Ge2 Na1 Ni1 O6 [C2/c] by PBE+U => mean atomic volume 12 Å3/atom
Heusler VFe2Al, (110) in-plane biaxial strain of +2% by DFT (r2SCAN) => mean atomic volume 12 Å3/atom
AlB3N4 [R3m] by rVV10 => mean atomic volume 10 Å3/atom
MgZnO2 [P3m1] by r2SCAN+rVV10 => mean atomic volume 12 Å3/atom
SiGe [Pmma], -2.4% biaxial strain in the (100) plane by GFN1-xTB (tight binding) => mean atomic volume 22 Å3/atom
rock-salt ZnO [Fm-3m] by DFT (LDA) => mean atomic volume 9 Å3/atom; vs expt.: ZnO (P63mc): volume = 11.90 Å³/atom (293 K, diffraction)
Ge4 S5 Se2 Te1 [Cm] by DFT (r2SCAN) => mean atomic volume 22 Å3/atom
half-Heusler TiNiSn by DFT (PBEsol) => mean atomic volume 17 Å3/atom; vs expt.: volume = 17.47 Å³/atom (diffraction)